With GGA-PBEsol, we obtain for pyrite-type lead(IV) oxide a shear modulus (VRH average) of 59.63 GPa, an E_Hill of 158.1 GPa, a C11 of 216.4 GPa, a C12 of 118.2 GPa, a C44 of 67.92 GPa and a νH of 0.326. Calculations on Cu4NiCd [P4/mmm] with MACE-MPA-0 (machine-learned potential) (remark: doubtful: it relaxed to a cell whose proportions differ from the given one's by over 8%) yield a shear modulus (VRH average) of 28.87 GPa, an E_Hill of 79.98 GPa, a C11 of 120.0 GPa, a C12 of 116.2 GPa, a C13 of 107.8 GPa and a C33 of 144.9 GPa. Calculations on CaCu2Se2 [P-3m1] with SevenNet-0 (machine-learned potential) yield a shear modulus (VRH average) of 13.01 GPa, an E_Hill of 36.42 GPa, a C11 of 88.52 GPa, a C12 of 47.53 GPa, a C13 of 43.37 GPa and a C33 of 98.23 GPa. With SevenNet-l3i5 (machine-learned potential), we obtain for magnesium ferrite [Imma] a shear modulus (VRH average) of 68.00 GPa, an E_Hill of 173.7 GPa, a νH of 0.277, a longitudinal wave speed cL in a polycrystal of 7.147 km/s, a transverse acoustic velocity vT in polycrystalline form of 3.968 km/s and a θD from the mean sound velocity of 591.9 K. When MgFe2O4 (alloy, Fd-3m) is measured, the shear modulus is 80.1 GPa (ultrasonics at 300 MPa).